Computed values

## copper vanadium niobium oxide Cu$_{2}$V$_{3}$NbO$_{8}$ [R$\bar{3}$m]
PBE+U results
formation energy: -2.18 eV/atom

## wurtzite aluminium nitride [P6$_{3}$mc], +0.5% equibiaxial strain in (10$\bar{1}$0)
DFT (PBE) results
lowest optical phonon at the zone centre (negative if imaginary): 235.6 cm⁻¹
mean electronic relative permittivity: 4.558
measured: unstrained AlN (P63mc): electronic permittivity 4.6

## ReSTe [R3m]
PBE+D3(BJ) results
bulk modulus: 55 GPa

## L10 CoPt [P4/mmm], spins alternating (100) planes
DFT (PBEsol) results
volume: 12.8 Å³/atom
measured: CoPt (P4/mmm): volume 13.34 Å³/atom (diffraction)

## Pb$_{2}$Hg$_{4}$S$_{3}$Te$_{3}$ [P3m1]
PET-MAD-S 1.6 (machine-learned potential) results
formation energy: -0.27 eV/atom

## SrFeNO$_{2}$ [P4/mmm]
r2SCAN meta-GGA results
remark: doubtful: it includes the strain energy of another functional's geometry
formation energy: -1.38 eV/atom

## gamma-trisilicon tetranitride [Fd$\bar{3}$m], P = 8 GPa
DFT (PBE) results
theoretical smallest direct gap: 3.423 eV
measured: Si3N4 (cubic spinel, Fd-3m) at ambient pressure: band gap 4.8 eV (powder, soft X-ray absorption and emission spectroscopy)

## ordered GeS$_{0.5}$Se$_{0.5}$, ultrathin sheet, -1% equibiaxial in-plane strain
PET-MAD-S 1.6 (machine-learned potential) results
remark: doubtful: it relaxed to a cell whose proportions differ from the given one's by over 8%
lowest optical phonon at the zone centre (negative if imaginary): 43.38 cm⁻¹

## lutecium [P6$_{3}$/mmc], [0001] axis strained uniaxially by -2.25%
DFT (PBE) results
remark: doubtful
energy relative to the unstrained cell: 4.790 meV/atom

## GeSi3C6 [Cm]
MACE-MPA-0 (machine-learned potential) results
remark: doubtful: this method may have relaxed the cell to another structure than the given one
shear modulus (Hill average): 70.18 GPa
Young's modulus (Hill average): 182.2 GPa

## germanium(IV) selenide, ultrathin sheet, +1.6% equibiaxial in-plane strain
r2SCAN meta-GGA results
ionization potential: 6.11 eV

## TaNi$_{3}$GeSi$_{3}$ [Pm]
DFT (PBE) results
volume: 13.7 Å³/atom

## LaYAl2O6 [R32], -1.2% uniaxial strain along [0001]
revPBE results
hole mass (harmonic mean over directions): 0.985 m_e

## SrSnCO [P3m1]
rev-vdW-DF2 results
volume: 19.0 Å³/atom

## CuAu-ordered Ga$_{0.5}$Al$_{0.5}$As, [100] axis strained uniaxially by +3%
PBE+D3(BJ) results
theoretical smallest direct gap: 0.986 eV

## SnSi3C4 [P-43m], -0.5% biaxial strain in the (111) plane
GFN1-xTB (tight binding) results
volume: 11.6 Å³/atom